Crystal	Symmetry	experiment	Functional	Remark	E_form [eV atom⁻¹]
Sn2CuAg5	P2_1/m	-	PET-OMat-S (machine-learned potential)	-	0.01
Al2PSb	P4/mmm	-	DFT (LDA)	-	-0.04
RbVAs2O8	R-3	-	PBE+U	-	-1.92
ZnMgAsF	P-6m2	-	DFT-PBEsol	-	-1.23
SnPbBa2Se6	P4/mmm	-	DFT-PBE	-	-0.77
rock-salt GdN	-	formation enthalpy -1.72 eV/atom (rock salt)	r2SCAN+D3(BJ)	-	-1.91
TiReSSe3	P3m1	-	DFT (LDA)	doubtful: it includes the strain energy of another functional's geometry	-0.66
Ru2WTi	P4/mmm	-	DFT-PBEsol	-	-0.26
Ti2WHfO8	Cm	-	DFT-PBE	doubtful: it includes the strain energy of another functional's geometry	-2.80
Al2YLaO6	I-42m	-	DFT (LDA)	doubtful: it includes the strain energy of another functional's geometry	-3.66
Sn2LaNaO6	I-42m	-	SevenNet-l3i5 (machine-learned potential)	-	-2.09
ordered SrZr0.5Ti0.5O3	P4/mbm	-	DFT-PBEsol	-	-3.34
B2 RuTi	Pm-3m	formation enthalpy -154 kJ/mol, or -0.7981 eV/atom (calorimetry)	optB88-vdW	-	-0.79
Ag2AuBr3	Cmcm	-	DFT-PBEsol	-	-0.27
ZnGePAs	P3m1	-	PBEsol+D3(BJ)	-	-0.07
ordered TaMoGe1.5Si2.5	Amm2	-	revTPSS	doubtful: it includes the strain energy of another functional's geometry	-0.48
ordered Sn0.5Ge0.5O2	Pmn2_1	-	WC	doubtful: it includes the strain energy of another functional's geometry	-1.70
FeCo	Cmme	-	PET-OMat-S (machine-learned potential)	-	0.01
Pd2W3Si4	C2/m	-	MACE-MPA-0 (machine-learned potential)	-	-0.13
AlTaCSi	R3m	-	DFT-PBEsol	doubtful: it includes the strain energy of another functional's geometry	-0.23
AlFe2Mo	I4/mmm	-	DFT-PBEsol	-	-0.24
Fe2Mo2N	P4/mmm	-	MACE-MPA-0 (machine-learned potential)	-	-0.02
Hf2Mo3N5	R-3m	-	DFT-PBEsol	-	-0.94
Al3NiPt	P3m1	-	DFT-PBEsol	-	-0.80